Calculated properties

matlockite-type BaFBr by optB88-vdW (remark: without LO-TO splitting) => highest zone-center phonon frequency 263 cm⁻¹
Ga3PAs2 (P3m1), +0.5% equibiaxial strain in (0001) by PET-MAD-S 1.6 (machine-learned potential) (remark: without LO-TO splitting) => highest zone-center phonon frequency 347 cm⁻¹
YZrCl2, two-dimensional crystal, both in-plane lattice constants changed by +2.4% by DFT-PBE (remark: without LO-TO splitting) => highest zone-center phonon frequency 281 cm⁻¹
GeSi3 (R3m) by DFT-PBE (remark: without LO-TO splitting) => highest zone-center phonon frequency 485 cm⁻¹ [lab value: Si0.75Ge0.25 (diamond-type random alloy, Fd-3m): highest zone-centre phonon 502 cm⁻¹ (film, 300 K, Raman scattering)]
Ti2Pd2GeSi (Pmn21) by SevenNet-0 (machine-learned potential) (remark: without LO-TO splitting) => highest zone-center phonon frequency 330 cm⁻¹
InGaS2 (R3m), +2% equibiaxial strain in (0001) by MACE-MPA-0+D3(BJ) (machine-learned potential) (remark: without LO-TO splitting) => highest zone-center phonon frequency 307 cm⁻¹
NaLiTa2O6 (R3) by DFT-PBE (remark: without LO-TO splitting) => highest zone-center phonon frequency 905 cm⁻¹
ReMoO6 (P4/mmm) by PET-OMat-S (machine-learned potential) (remark: without LO-TO splitting) => highest zone-center phonon frequency 901 cm⁻¹
LiPd (P-6m2) by DFT-PBE (remark: without LO-TO splitting) => highest zone-center phonon frequency 395 cm⁻¹
Mg3ZnSi2O8 (Pmc21) by SevenNet-l3i5 (machine-learned potential) (remark: without LO-TO splitting) => highest zone-center phonon frequency 940 cm⁻¹
HfTiZr2O8 (I-42m), +2.25% equibiaxial strain in (001) by DFT-r2SCAN (remark: without LO-TO splitting) => highest zone-center phonon frequency 721 cm⁻¹
tin(IV) oxide (SnO2) (P42/nmc) by revPBE (remark: without LO-TO splitting) => highest zone-center phonon frequency 672 cm⁻¹ [lab value: SnO2 (rutile, P42/mnm): highest zone-centre phonon 779.2 cm⁻¹ (powder, Raman)]
LuZrNO2 (Pmma) by MACE-MPA-0 (machine-learned potential) (remark: without LO-TO splitting) => highest zone-center phonon frequency 930 cm⁻¹
Cs2HgS2O6 (R-3m) by BLYP (remark: without LO-TO splitting) => highest zone-center phonon frequency 829 cm⁻¹
Y4PTe3 (Pm-3m) by PET-MAD-S 1.6 (machine-learned potential) (remark: without LO-TO splitting) => highest zone-center phonon frequency 188 cm⁻¹
Cs2AgGaCl6 (P-3m1) by DFT-PBE (remark: without LO-TO splitting) => highest zone-center phonon frequency 252 cm⁻¹
Sn2GeC (P-4m2) by PET-MAD-S 1.6 (machine-learned potential) (remark: without LO-TO splitting) => highest zone-center phonon frequency 520 cm⁻¹
antifluorite Mg2Sn (Fm-3m) by DFT-PBEsol (remark: without LO-TO splitting) => highest zone-center phonon frequency 216 cm⁻¹ [lab value: highest zone-centre phonon 221 cm⁻¹ (antifluorite, ceramic, 300 K, Raman spectroscopy)]
HfZrN2 (P4/mmm) by DFT-PBE (remark: without LO-TO splitting) => highest zone-center phonon frequency 496 cm⁻¹
WC-type tantalum monoarsenide by PET-MAD-S 1.6 (machine-learned potential) (remark: without LO-TO splitting) => highest zone-center phonon frequency 253 cm⁻¹ [lab value: TaAs (non-centrosymmetric body-centred tetragonal, I41md): highest zone-centre phonon 260.9 cm⁻¹ (single crystal, 300 K, polarized Raman scattering)]
CrMoO6 (P4mm) by PET-MAD-S 1.6 (machine-learned potential) (remark: without LO-TO splitting) => highest zone-center phonon frequency 1020 cm⁻¹
aluminium nitride (AlN), two-dimensional crystal by DFT-PBEsol (remark: without LO-TO splitting) => highest zone-center phonon frequency 865 cm⁻¹
HgZnSSe (R3m), ε_[0001] = -3.6%, uniaxial by DFT-r2SCAN (remark: without LO-TO splitting) => highest zone-center phonon frequency 279 cm⁻¹
SrAu5 (P6/mmm) by DFT-r2SCAN (remark: without LO-TO splitting) => highest zone-center phonon frequency 171 cm⁻¹
In5P2As3 (Imm2) by PET-MAD-S 1.6 (machine-learned potential) (remark: without LO-TO splitting) => highest zone-center phonon frequency 314 cm⁻¹
zincblende boron monoarsenide, [001]–[110] shear strain: +3.38% by DFT-PBE (remark: without LO-TO splitting) => highest zone-center phonon frequency 696 cm⁻¹ [lab value: unstrained BAs (zinc blende, F-43m): highest zone-centre phonon 698 cm⁻¹ (single crystal, 294 K, Raman spectroscopy)]
Nb2AsP3 (Cm) by MACE-MPA-0 (machine-learned potential) (remark: without LO-TO splitting) => highest zone-center phonon frequency 343 cm⁻¹
hcp elemental magnesium, at p = 4 GPa by MACE-MPA-0 (machine-learned potential) (remark: without LO-TO splitting) => highest zone-center phonon frequency 261 cm⁻¹ [lab value: Mg (hcp, P63/mmc) at ambient pressure: highest zone-centre phonon 7.23 THz, or 241 cm⁻¹ (290 K, Γ3+ mode, from force-constant fit to measured phonon data)]
HgZnS2 (P3m1) by PW91 (remark: without LO-TO splitting) => highest zone-center phonon frequency 330 cm⁻¹
MnPtP (F-43m) by PET-OMat-S (machine-learned potential) (remark: without LO-TO splitting) => highest zone-center phonon frequency 213 cm⁻¹
Li2InBiS4 (C2/m) by PET-MAD-S 1.6+D3(BJ) (machine-learned potential) (remark: without LO-TO splitting) => highest zone-center phonon frequency 293 cm⁻¹
RhCoAl2 (P4/mmm) by MACE-MPA-0 (machine-learned potential) (remark: without LO-TO splitting) => highest zone-center phonon frequency 349 cm⁻¹